Simulation summary

crystal	space group	lab value	method	remark	result
Ag7MnGaSn3Te4Se8	P1, no. 1	-	HSE06	-	theoretical smallest direct gap 1.00 eV
NiHf3O8	P1	-	r2SCAN	-	theoretical smallest direct gap 1.35 eV
chalcopyrite ZnGeP2	I-42d	smallest direct gap = 2.34 eV (chalcopyrite, 298 K, at Gamma), band gap = 2.2 eV (chalcopyrite, 298 K), density = 4.17 g/cm³ (chalcopyrite)	HSE06+D3	-	theoretical smallest direct gap 1.97 eV; theoretical band gap in the presence of spin-orbit coupling 1.86 eV; density ρ 4.28 g/cm^3; signed distance to the hull of all other phases (positive above) -50 meV/atom
LiCrHfS4	Imma, no. 74	-	HSE06	-	theoretical smallest direct gap 2.16 eV; theoretical band gap in the presence of spin-orbit coupling 2.11 eV
Sr3BrCl5	C2/m, no. 12	-	HSE06	-	theoretical smallest direct gap 6.28 eV
Bi2WO6 (BWO)	C2, no. 5	-	HSE06	-	theoretical smallest direct gap 3.90 eV; theoretical band gap in the presence of spin-orbit coupling 3.37 eV
Zn2FeInO5	P6_3/mmc, no. 194	-	HSE06	-	theoretical smallest direct gap 3.18 eV; density ρ 5.91 g/cm^3; signed distance to the hull of all other phases (positive above) 11 meV/atom
NdPaO4	Fd-3m, no. 227	-	HSE06	4f levels left out	theoretical smallest direct gap 4.53 eV
PbS3	P2_1/m, no. 11	-	r2SCAN+rVV10	-	theoretical smallest direct gap 0.45 eV
Cs9AlTe2F8	P-3m1, no. 164	-	HSE06	-	theoretical smallest direct gap 2.15 eV; theoretical band gap in the presence of spin-orbit coupling 1.93 eV; density ρ 4.43 g/cm^3; signed distance to the hull of all other phases (positive above) 52 meV/atom
monoclinic samarium niobate	-	band gap = 4.95 eV (monoclinic fergusonite, powder, UV-vis diffuse reflectance)	HSE06	4f levels left out	theoretical smallest direct gap 5.35 eV
LiHoO2	P2_1/c, no. 14	-	HSE06	4f levels left out	theoretical smallest direct gap 5.71 eV
BiAsO3	Pnma	-	r2SCAN+rVV10	-	theoretical smallest direct gap 2.86 eV
AgPH2S	P2_1/c, no. 14	-	HSE06	-	theoretical smallest direct gap 3.21 eV
Rb2(NO2)Br	Pbca, no. 61	-	HSE06+D3	-	theoretical smallest direct gap 4.63 eV; theoretical band gap in the presence of spin-orbit coupling 4.60 eV; density ρ 3.09 g/cm^3; signed distance to the hull of all other phases (positive above) 17 meV/atom
SrY2HfSe6	C2/m, no. 12	-	r2SCAN+rVV10	-	theoretical smallest direct gap 2.38 eV